* Be₂GeSiN₄ in #7: r²SCAN volume 8.8 Å³ per atom
* Pd₇Se in #225: HSE06 volume 15.2 Å³ per atom
* Ca₂Ge in #189: r²SCAN volume 28.0 Å³ per atom; vs experiment: Ca2Ge (P63mc): volume 31.39 Å³/atom (diffraction)
* Cu6Zn7Al4Se8S8 in P1: r²SCAN volume 20.1 Å³ per atom
* NaCaSbO₄ in #62: r²SCAN volume 12.6 Å³ per atom
* Pb₈Ti₁₅TcO₃₉N in #8: r2SCANh volume 13.7 Å³ per atom
* Rb₃Hf₂I₇ in #15: r2SCAN+rVV10 volume 39.4 Å³ per atom
* TlAlO₂ in #166: r²SCAN volume 12.5 Å³ per atom
* Pt₂CuAl in #123: r²SCAN volume 13.8 Å³ per atom
* InPO₄ in #74: r2SCAN+rVV10 volume 13.9 Å³ per atom; vs experiment: InPO4 (Cmcm): volume 11.75 Å³/atom (diffraction)
* TaIrSn in #216: HSE06 volume 19.6 Å³ per atom
* Ba₄Ag₂O in #11: r²SCAN volume 39.8 Å³ per atom
* ThMgAl₄₄Si₁₄ in #83: r²SCAN volume 16.2 Å³ per atom
* Hf₂TaNbC₄ in #10: r²SCAN volume 11.8 Å³ per atom
* Zr2SnIrTe2 in P-4m2: r²SCAN volume 22.7 Å³ per atom
* Y₂CoAl in #62: r²SCAN volume 22.9 Å³ per atom
* Ti₁₂Ni₃₆C in #99, treated as non-magnetic: r²SCAN volume 11.3 Å³ per atom
* ZnHf₄S₈ in #216: r²SCAN volume 21.4 Å³ per atom
* K₃CaY₃Sc₆Ni₆Bi₈Se₃ in #156: r²SCAN volume 26.6 Å³ per atom
* Hf₁₂N₁₃ in #148: r²SCAN volume 11.9 Å³ per atom
* Fe4SnSb3 in Amm2: r²SCAN volume 21.4 Å³ per atom
* Na₅AuO₃ in #72: r²SCAN volume 14.6 Å³ per atom
* Cd₂GeI₄Cl₂ in #164: r2SCAN+rVV10 volume 31.9 Å³ per atom
* KIr₆GeAs₃ in #187: r²SCAN volume 15.9 Å³ per atom